[GGA-PBEsol] monoclinic BaTeO3 (space group P21/m): atomic volume = 18.2 Å3/atom; vs experimental value: volume 18.76 Å³/atom (diffraction)
[HSE12s] tetragonal NaHgSbSe4 (space group I-4): atomic volume = 33.7 Å3/atom
[LDA] rhombohedral Hf2PSe2 (space group R-3m): atomic volume = 20.5 Å3/atom
[GGA-PBEsol] PtNiSi (space group P3m1), +3.6% uniaxial strain along [1-100]: atomic volume = 13.2 Å3/atom
[GGA-PBEsol] W (space group Im-3m), -0.5% uniaxial strain along [111]: atomic volume = 15.6 Å3/atom; vs experimental value: unstrained W (Im-3m): volume 15.85 Å³/atom (diffraction)
[rev-vdW-DF2] La2Y2TeSe3At4 (space group Cm): atomic volume = 38.5 Å3/atom
[GGA-PBEsol] In3GaAs3Sb (space group Pm), -1.5% uniaxial strain along [001]: atomic volume = 28.1 Å3/atom
[HSE06+D3] orthorhombic InGaS3 (space group Cmc21), -0.75% biaxial strain in the (010) plane: atomic volume = 22.4 Å3/atom
[EAM (force field)] orthorhombic TaPt2 (space group Immm), at 12 GPa: atomic volume = 15.3 Å3/atom; vs experimental value: TaPt2 (Cmcm) at ambient pressure: volume 15.90 Å³/atom (diffraction)
[OFR2] orthorhombic SrSnSeTe (space group Pmm2): atomic volume = 32.4 Å3/atom
[r²SCAN] orthorhombic Ta2AuAl (space group Cmm2): atomic volume = 17.0 Å3/atom
[GGA-PBEsol] tetragonal TaVIr6Al4 (space group I4/mmm), +1.2% uniaxial strain along [001]: atomic volume = 13.8 Å3/atom
[WC] 6H-SiC, +2.4% biaxial strain in the (0001) plane: atomic volume = 10.8 Å3/atom; vs experimental value: unstrained SiC (6-layer polytype, P63mc): volume 10.36 Å³/atom (diffraction)
[HSE06] SbSO3F (space group P21/m): atomic volume = 18.0 Å3/atom
[PET-OMat-S (machine-learned potential)] cubic LiRhAl2 (space group Fm-3m): atomic volume = 13.7 Å3/atom; vs experimental value: volume 13.35 Å³/atom (diffraction)
[GGA-PBEsol] AlInGa4P2Sb4 (space group Cm): atomic volume = 26.7 Å3/atom
[vdW-DF3-opt2] tetragonal MgBeZn2O4 (space group I-42m): atomic volume = 10.5 Å3/atom
[AM05] cubic PdCd (space group Pm-3m): atomic volume = 16.5 Å3/atom; vs experimental value: PdCd (P4/mmm): volume 16.64 Å³/atom (diffraction)
[r²SCAN] monoclinic Be4SiC3N8 (space group C2): atomic volume = 9.9 Å3/atom
[rVV10] trigonal ZrSSe (space group P3m1): atomic volume = 24.6 Å3/atom
[LDA] NaIn3P2Te2 (space group P-4m2): atomic volume = 30.2 Å3/atom
[r²SCAN] rhombohedral SrZn2Ga (space group R-3m): atomic volume = 22.7 Å3/atom
[r²SCAN] trigonal La2STeH2 (space group P-3m1): atomic volume = 20.5 Å3/atom
[bond-order (force field)] zinc blende CdTe, +1.6% uniaxial strain along [110]: atomic volume = 34.3 Å3/atom; vs experimental value: unstrained CdTe (F-43m): volume 34.01 Å³/atom (diffraction)
[rev-vdW-DF2] orthorhombic MgZn2SeTe2 (space group Imm2): atomic volume = 28.3 Å3/atom
[PET-OMAD-S (machine-learned potential)] SnGe2Si2 (space group Imm2): atomic volume = 23.7 Å3/atom
[PBEsol+U] ZnMoO4 (space group I41/a), at 12 GPa (remark: doubtful: it relaxed to a cell whose proportions differ from the given one's by over 8%): atomic volume = 9.3 Å3/atom; vs experimental value: ZnMoO4 (P-1) at ambient pressure: volume 14.27 Å³/atom (diffraction)
[TPSS] tetragonal ZrIn2Ga (space group I4/mmm), at 0.5 GPa: atomic volume = 20.4 Å3/atom
[PET-OMat-S (machine-learned potential)] monoclinic Si (space group C2/m): atomic volume = 21.2 Å3/atom; vs experimental value: Si (Fd-3m): volume 20.02 Å³/atom (300 K, diffraction)
[r²SCAN] ScAl3N4 (space group P3m1), -2% biaxial strain in the (0001) plane: atomic volume = 11.1 Å3/atom
[PBEsol+U] chalcopyrite ZnSnAs2, -1.6% uniaxial strain along [001]: atomic volume = 24.7 Å3/atom; vs experimental value: unstrained ZnSnAs2 (I-42d): volume 25.04 Å³/atom (diffraction)
[LDA] antipolar orthorhombic ZrO2: atomic volume = 10.9 Å3/atom; vs experimental value: ZrO2 (P21/c): volume 11.88 Å³/atom (diffraction)